Computed values

| formula | symmetry | system | expt. | theory | remark | result |
|---|---|---|---|---|---|---|
| 3R-tungsten disulphide | - | - | WS2 (P63/mmc): thermal conductivity = 53 W/(m K) (bilayer), thermal conductivity = 124 W/(m K) (in the basal plane, 295 K) | r2SCAN+D3(BJ) | - | lowest zone-centre optic mode frequency (negative when imaginary) 299.8 cm^-1; isotropic average of the lattice thermal conductivity tensor at 300 K 131.7 W/(m K); lattice contribution to the thermal conductivity normal to the c axis at 300 K 195.8 W/(m K); orientation-averaged phonon thermal conductivity at 300 K for isotopically pure material 181.8 W/(m K) |
| Li2Se3Si | Imm2 | - | - | GGA-PBEsol | - | lowest zone-centre optic mode frequency (negative when imaginary) 44.55 cm^-1 |
| In3Al2P5 | I-4m2 | - | - | rVV10 | - | m_e* 0.09 m0 |
| BeS4Zn3 | I-42m | - | - | r²SCAN | - | static dielectric constant κ 8.3 |
| Al2As2GaP | I-4m2 | +2.4% biaxial strain in the (001) plane | - | GGA-PBEsol | - | (001) out-of-plane strain -2.459 % |
| BaO6Se2 | R3 | - | - | optB86b-vdW | doubtful: it includes the strain energy of another functional's geometry | heat of formation -1.19 eV/atom |
| ordered BeZnTe0.5S1.5 | Pm | - | - | r2SCAN+SOC | - | ΔH_mix relative to BeZnTe2 (Pmn21) and BeZnS2 (Pmn21) 51.26 meV/atom |
| AuCaSiZn2 | I4mm | -3.6% uniaxial strain along [100], other dimensions held | - | r²SCAN | - | mean NN distance 2.574 Å; shortest Ca nearest-neighbour distance 3.111 Å; distance from calcium to the furthest atom in its first coordination sphere 3.565 Å |
| dibarium germanate (Ba2GeO4) | I4/mmm | - | - | HSE | - | cell volume per atom 14.8 Å3/atom |
| AlClI2 | P1 | - | - | r2SCAN+D3(BJ) | - | mass per unit volume 4.083 g/cm3; mean NN distance 2.538 Å; unit-cell edge length a 6.488 Å; unit-cell parameter b 6.687 Å; lattice constant c 7.138 Å; average distance between I and its 2 nearest neighbours 2.732 Å |
| NbPtSi2 | P4/nmm | - | - | HSE | without LO-TO splitting | highest Γ-point phonon frequency 367 cm^-1 |
| Al2BaMg6 | P4/mmm | - | - | GGA-PBEsol | - | bulk modulus B 38 GPa |
| ordered Hf0.5Ti0.5SiS4 | I-4m2 | -1.5% uniaxial strain along [100] | - | GGA-PBEsol | - | cell volume per atom 19.5 Å3/atom |
| H4La4S2SeTe | C2/m | +2.4% biaxial strain in the (001) plane | - | GGA-PBEsol | without LO-TO splitting | highest Γ-point phonon frequency 1076 cm^-1 |
| L12 TiPd3 | Pm-3m | +1.5% biaxial strain in the (111) plane, other dimensions held | - | HSE | - | calculated bandgap 0.00 eV |
| ordered HgS0.25Se0.75 | P-4m2 | - | - | Stillinger-Weber (force field) | - | arithmetic mean of the Voigt and Reuss shear moduli 19.96 GPa; aggregate Young's modulus Y (VRH) 53.46 GPa; elastic modulus C11 84.55 GPa; elastic modulus C12 36.18 GPa; elastic modulus C13 45.27 GPa; elastic modulus C33 75.13 GPa |